Computed values

formula  space group  case  method  calculated band gap [eV]  observed
orthorhombic Ti₂TaNbSi₂Ge₂  Pmm2  -  GGA-PBE  0.00  -
2H-copper indium oxide  P6₃/mmc  -  GGA-PBEsol  0.34  -
α-lithium gallate  -  -  HSE06@PBE  5.73  LiGaO2 (Pna21): band gap 5.6 eV (powder, optical band gap)
rock-salt cadmium sulfide  -  (110) facet, 13.3 Å slab  GGA-PBEsol  0.00  bulk CdS (P63mc): band gap 2.4 eV (295 K)
orthorhombic ordered W₀.₂₅Mo₀.₇₅O₃  Amm2  2D sheet, 1-layer  HSE06@PBE  1.77  -
monoclinic TiGeSi  C2/c  (100) facet, 10.6 Å slab  r²SCAN  0.00  -
In5GaN6  P31m  -  r²SCAN  0.29  -
tetragonal GeSi₅  I4̄m2  (100) facet, slab thickness 3.9 Å, H-passivated  HSE06@PBE  2.89  -